Y-Rh-Ga compound Y3Rh2Ga4 (C2/m, no. 12) by r²SCAN -> volume 19.9 Å³/atom
Au6InGa (P4/mmm) by r²SCAN -> volume 17.8 Å³/atom
CsTaV2O8 (P21/m) by r²SCAN -> volume 17.1 Å³/atom
terbium manganese silicide TbMnSi (P4/nmm, no. 129) by r²SCAN -> volume 19.4 Å³/atom; vs experiment: volume 19.09 Å³/atom (diffraction)
potassium sodium zinc chloride KNaZnCl4 (P21/m, no. 11) by r2SCAN+rVV10 -> volume 25.5 Å³/atom
Ra4Nb3VO12 (Im-3m) by r2SCAN+U -> volume 14.2 Å³/atom
lanthanum yttrium carbide LaYC4 (C2/m, no. 12) by r²SCAN -> volume 15.5 Å³/atom
MgFe2AsO4 (C2/c, no. 15) by r2SCAN+U -> volume 11.2 Å³/atom
C11H10Cl4N2Pd (P-1, no. 2) by r2SCAN+rVV10 -> volume 11.9 Å³/atom
MgRh2Zn6 (C2/m) by r²SCAN -> volume 14.0 Å³/atom
strontium aluminum tantalum oxide Sr2AlTaO6 (P4/mmm, no. 123) by r²SCAN -> volume 12.0 Å³/atom
RbCoNpN3 (P-1) by r²SCAN -> volume 17.8 Å³/atom